How well do first-principles methods describe Pt2Te3 (R-3m)?

Volume
- experiment: 23.54 Å³/atom (diffraction)
- calculated, r²SCAN+D3(BJ): 23.79 Å³/atom
- calculated, DFT-PBE: 24.98 Å³/atom
- calculated, DFT-r2SCAN: 24.84 Å³/atom
- calculated, r²SCAN+rVV10: 24 Å³/atom
- calculated, rev-vdW-DF2: 24.2 Å³/atom
- calculated, r²SCAN+D4: 24.12 Å³/atom
- calculated, DFT (LDA): 22.92 Å³/atom
- calculated, PET-OMat-S (machine-learned potential): 25.24 Å³/atom
- calculated, DFT-PBEsol: 23.43 Å³/atom
- calculated, PBE+D3(BJ): 23.28 Å³/atom
- calculated, optB86b-vdW: 24.13 Å³/atom

Lattice constant c
- experiment: 50.89 Å (diffraction)
- calculated, DFT-PBEsol: 50.45 Å
- calculated, PBE+D3(BJ): 49.94 Å
- calculated, DFT-r2SCAN: 53.06 Å
- calculated, r²SCAN+D3(BJ): 51.23 Å

Lattice constant a
- experiment: 4.003 Å (diffraction)
- calculated, r²SCAN+D3(BJ): 4.011 Å
- calculated, DFT-PBEsol: 4.011 Å
- calculated, PBE+D3(BJ): 4.018 Å
- calculated, DFT-r2SCAN: 4.024 Å